Cs$_2$Rb$_2$Au$_7$Sn$_2$ (No. 160) by DFT (r2SCAN) -> density 8.441 g/cm³, mean distance to the nearest neighbour 2.958 Å, lattice constant a 6.897 Å, lattice constant c 29.41 Å, mean distance from Cs to its 17 nearest neighbours 3.953 Å, mean distance from Rb to its 17 nearest neighbours 3.951 Å
L12 TiPt$_3$ (111) surface, 11.3 Å film by PET-OMAD-S (machine-learned potential) -> surface energy 1.81 J/m²
elpasolite K$_2$LiAlF$_6$ by SevenNet-0 (machine-learned potential) -> longitudinal speed of sound in a polycrystal 5.315 km/s, transverse speed of sound in a polycrystal 2.929 km/s, elastic Debye temperature 416.6 K
ScIn$_3$C$_3$ (No. 187) by PET-OMat-S (machine-learned potential) -> formation energy 0.93 eV per atom
W$_2$SeTe$_3$, two-dimensional (2D) nanosheet by DFT (r2SCAN) (remark: doubtful) -> ionization potential 4.61 eV
ZnSiSb$_2$ (11$\bar{2}$0) surface (No. 156), 4.3 Å film by DFT (PBE) -> surface energy 0.31 J/m²
Al$_4$PSb$_2$As (No. 82) by DFT (PBEsol) -> mean electron effective mass 0.31 electron masses
Ta$_2$O$_5$ (010) surface (No. 65), 13.0 Å film by DFT (LDA) -> ionization potential 5.91 eV
Ga$_3$AlN$_4$ (11$\bar{2}$0) surface (No. 156), 6.3 Å film by HSE06@PBE -> computed band gap 3.31 eV [expt.: Ga3AlN4 (alloy, P63mc): band gap 3.95 eV (film, 106 nm, 300 K, spectroscopic ellipsometry)]
InGaPAs (No. 160), neutral P-on-Ga antisite (P$_{Ga}$), 28-atom cell, from the pure elements by DFT (PBE) -> formation energy 2.23 eV
Ga$_4$AlSb$_5$ (No. 44) by revTPSS -> computed band gap 0.42 eV [expt.: Al0.2Ga0.8Sb (alloy, F-43m): band gap 0.94 eV (300 K, cast ingot, p-type 8.6e17 to 2.8e18 cm-3, optical)]
SnO (No. 31), substitutional Cl on the O site (Cl$_{O}$), 1 in 16 by PBE+D3(BJ) (remark: doubtful: the moment doesn't fit the electron count, so bands are partly filled on this k-mesh) -> net spin moment of the cell 0.556 μB, largest spin moment on one atom 0.030 μB
SnPtSe4 (P2/m) by PBE+D3(BJ) -> lattice constant a 5.354 Å, lattice constant b 3.823 Å, lattice constant c 6.589 Å, density 7.754 g/cm³, mean distance to the nearest neighbour 2.567 Å, β of the conventional cell 90.94 °
α-quartz SiO$_2$ (0001) surface (No. 152), 7.3 Å film by HSE06@PBE -> electron affinity 4.42 eV [expt.: SiO2 (phase not stated): electron affinity 0.9 eV]
AuCuSb (010) surface (No. 25), 10.5 Å film by WC -> density of states within about 0.2 eV of the Fermi level 0.361 states/eV per atom
InAlSb$_2$ (No. 115), substitutional Se on the Sb site (Se$_{Sb}$), 1 in 16 by DFT (PBEsol) (remark: doubtful: it includes the strain energy of another functional's geometry) -> substitution energy -0.35 eV
PbGeO$_4$ (010) surface (No. 65), 3.4 Å film by revPBE+D3(BJ) -> work function 5.86 eV
Si$_4$Sn$_3$Ge (No. 221) by PET-OMAD-S (machine-learned potential) -> bulk modulus 73 GPa
Ga$_2$AlAsSb$_2$ (100) surface (No. 44), 6.4 Å film by PET-MAD-S 1.6+D3(BJ) (machine-learned potential) -> surface energy 0.79 J/m²
TiSnS$_2$Se$_2$ (No. 10) by DFT (PBEsol) -> computed band gap 0.00 eV
Cd3SSeTe(010) slab (Cm), 8.7 Å thick film by HSE06@PBE -> electron affinity 3.87 eV
W$_2$Mo$_2$S$_7$Te (No. 8), neutral vacant S site (Vac$_{S}$) (site 2 of 7), 24-atom cell, from the pure elements by PET-OMAD-S (machine-learned potential) (remark: doubtful: it includes the strain energy of another functional's geometry) -> formation energy 3.37 eV
Ti$_2$MoAl (110) surface (No. 225), 4.4 Å film by DFT (PBEsol) -> surface energy 2.28 J/m²
TiNbB2 (Amm2), (010) surface, 4.9 Å film by DFT (PBEsol) -> density of states within about 0.2 eV of the Fermi level 0.971 states/eV per atom
Na$_6$HgSb (No. 187), neutral interstitial O atom (O$_{i}$), 24-atom cell, from the pure elements by DFT (PBEsol) -> formation energy -3.64 eV
A-type Ce$_2$O$_3$ (0001) surface, 11.9 Å film by DFT (PBEsol) -> work function 2.62 eV [expt.: Ce2O3 (phase not stated): work function 3.21 eV (1700 K, effective work function, thermionic emission)]
MgO (001) surface, 12.5 Å film by HSE06@PBE -> ionization potential 6.48 eV [expt.: MgO (Fm-3m): ionisation energy 6.7 eV (MIES)]
FeB-type YNi (Pnma), (001) surface, 10.8 Å film by MACE-MPA-0 (machine-learned potential) -> surface energy 1.21 J/m²
HfSSe (No. 12), two-dimensional (2D) nanosheet, 1 layer by r2SCAN+D3(BJ) -> hole mass (harmonic mean over directions) 0.227 m_e
Ga4PAs2Sb (Cm), (010) surface, 10.3 Å film by DFT (PBE) -> electron affinity 4.12 eV
Cu, substitutional Fe impurity (Fe$_{Cu}$), 1 in 27 by DFT (PBEsol) (remark: doubtful) -> substitution energy 1.32 eV
Hf3TiCN3 (P4mm), (110) surface, 9.0 Å film by PET-OMAD-S (machine-learned potential) -> surface energy 1.49 J/m²